DFT results

tetragonal Yb2InGe2 [No. 127], Ag at the In position (Ag_In), on 1 of 6 sublattice sites by HSE06 (remark: doubtful) → electronic DOS in a window of about ±0.4 eV centered on the Fermi energy 0.426 states/eV per atom
SrPt2Zn3 [P6/mmm], Zr substituting for Sr, 1 in 6 by HSE06 → electronic DOS in a window of about ±0.4 eV centered on the Fermi energy 0.319 states/eV per atom
W2B [I4/mcm], F substituting for B, 1 in 8 by vdW-DF3-opt2 → electronic DOS in a window of about ±0.4 eV centered on the Fermi energy 0.609 states/eV per atom
orthorhombic MgPdNiO4 [No. 74], Ir at the Pd position (Ir_Pd), on 1 of 4 sublattice sites by PBEsol → electronic DOS in a window of about ±0.4 eV centered on the Fermi energy 0.354 states/eV per atom, spin polarization ratio near the Fermi energy 38.29 %, net spin magnetisation per cell 6.473 μB, highest spin moment of any atom 1.335 μB
tetragonal Cs2NbClI5 [No. 107] by mBEEF → electronic DOS in a window of about ±0.4 eV centered on the Fermi energy 0.709 states/eV per atom
tetragonal Ga4N2AsSb [No. 115] by PBEsol (remark: doubtful) → electronic DOS in a window of about ±0.4 eV centered on the Fermi energy 0.208 states/eV per atom
La5InAl4 [P4/mmm] by HSE06 → electronic DOS in a window of about ±0.4 eV centered on the Fermi energy 0.323 states/eV per atom
CsCo2Se2 [I4/mmm] by r2SCAN+rVV10 → electronic DOS in a window of about ±0.4 eV centered on the Fermi energy 0.500 states/eV per atom, spin polarization ratio near the Fermi energy -55.27 %, highest spin moment of any atom 2.222 μB; vs observed: ordered moment 0.772 μB (single crystal, for Co, 10 K, single-crystal neutron diffraction)